Within DFT-PBE, zinc-blende SiGe in F-43m is found to have a density of 3.783 g/cm³, a mean NN distance of 2.430 angstrom, a cell length a of 5.613 angstrom and a shortest interatomic distance involving Si of 2.430 angstrom.
Within DFT-PBEsol, trigonal Mg3Sb2 (magnesium antimonide) in P-3m1 is found to have a density of 4.102 g/cm³, a mean NN distance of 2.869 angstrom, a cell length a of 4.544 angstrom, a c-axis length of 7.162 angstrom and a ⟨d⟩ from the Sb site to its 7 NNs of 2.944 angstrom. Experimentally, it has a density of 4.088 g/cm³ (298 K) and a = 4.57, c = 7.23 Å (La2O3 type (D5_2)).
tetragonal FeS (iron(II) sulfide) in P4/nmm was studied in rev-vdW-DF2, where its density equals 4.603 g/cm³, its mean NN distance equals 2.165 angstrom, its cell length a equals 3.571 angstrom and its shortest interatomic distance involving Fe equals 2.165 angstrom. Experiment gives it a density of 4.3 g/cm³ (mackinawite, natural mineral, minor Ni, calculated from X-ray cell) and a = 3.674, c = 5.033 Å (tetragonal mackinawite, powder).
Within DFT-PBEsol, cubic K2AgGaF6 in Fm-3m is found to have a density of 3.935 g/cm³ and a cell length a of 8.546 angstrom.
trigonal HfWN2 in P3m1 was studied in DFT-PBEsol, where its density equals 12.54 g/cm³, its mean NN distance equals 1.996 angstrom, its cell length a equals 3.135 angstrom, its c-axis length equals 6.069 angstrom and its ⟨d⟩ from the Hf site to its 4 NNs equals 2.056 angstrom.
Within DFT-PBE, rhombohedral La2CoNiTe6 in R-3 is found to have a density of 7.314 g/cm³, a mean NN distance of 2.784 angstrom, a cell length a of 7.938 angstrom, a c-axis length of 14.49 angstrom and a ⟨d⟩ from the Te site to its 2 NNs of 2.691 angstrom.
Within DFT (r2SCAN), trigonal CuBiNF in P3m1 is found to have a density of 7.501 g/cm³, a mean NN distance of 2.034 angstrom, a cell length a of 3.380 angstrom, a c-axis length of 6.838 angstrom and a ⟨d⟩ from the Bi site to its 4 NNs of 2.427 angstrom.
Within DFT-PBE, trigonal SrNbAsO6 in P312 is found to have a density of 4.639 g/cm³, a mean NN distance of 1.966 angstrom, a cell length a of 5.189 angstrom, a c-axis length of 5.396 angstrom and a ⟨d⟩ from the Sr site to its 6 NNs of 2.574 angstrom.
Within DFT-PBEsol, theta-TaN in P-6m2 is found to have a density of 15.19 g/cm³, a mean NN distance of 2.218 angstrom, a cell length a of 2.926 angstrom, a c-axis length of 2.873 angstrom and a ⟨d⟩ from the Ta site to its 6 NNs of 2.218 angstrom. When it is measured, a = 2.938, c = 2.883 Å (diffraction). When TaN (phase not stated) is measured, the density is 14 g/cm³.
cubic CoCu2 in Fm-3m was studied in DFT (LDA), where its density equals 8.086 g/cm³, its mean NN distance equals 2.315 angstrom, its cell length a equals 5.346 angstrom and its ⟨d⟩ from the Cu site to its 4 NNs equals 2.315 angstrom.
Within DFT-PBE, tetragonal ZrSi2N4 in I-42d is found to have a density of 4.504 g/cm³, a mean NN distance of 1.800 angstrom, a cell length a of 7.150 angstrom, a c-axis length of 5.868 angstrom and a ⟨d⟩ from the Zr site to its 4 NNs of 2.135 angstrom.
Within DFT-PBE, C54 niobium disilicide is found to have a density of 5.569 g/cm³, a mean NN distance of 2.558 angstrom, a cell length a of 4.815 angstrom, a unit cell dimension b of 8.501 angstrom, a c-axis length of 8.688 angstrom and a ⟨d⟩ from the Nb site to its 14 NNs of 2.885 angstrom. In the lab, NbSi2 (hexagonal, P6222) shows a density of 5.7 g/cm³ (298 K).
Within DFT-PBEsol, W4CoAg in R-3m is found to have a density of 15.69 g/cm³, a mean NN distance of 2.430 angstrom, a cell length a of 4.510 angstrom, a c-axis length of 16.26 angstrom and a ⟨d⟩ from the Ag site to its 8 NNs of 2.805 angstrom.
rhombohedral CdPbTe2 in R3m was studied in DFT-PBEsol, where its density equals 6.018 g/cm³, its mean NN distance equals 2.884 angstrom, its cell length a equals 4.601 angstrom, its c-axis length equals 25.95 angstrom and its ⟨d⟩ from the Pb site to its 4 NNs equals 3.134 angstrom.
cubic MgGa3 in Pm-3m was studied in DFT-PBEsol, where its density equals 5.400 g/cm³, its mean NN distance equals 2.939 angstrom, its cell length a equals 4.156 angstrom and its ⟨d⟩ from the Mg site to its 12 NNs equals 2.939 angstrom.
cubic MgTlH3 in Pm-3m ((110)-plane biaxial strain: +2%) was studied in DFT-PBE, where its density equals 5.659 g/cm³, its mean NN distance equals 2.197 angstrom, its shortest Tl–neighbor distance in the first coordination shell equals 2.833 angstrom, its longest Tl bond length in the first coordination shell equals 2.913 angstrom and its strain along the (110) plane normal equals -0.817 %.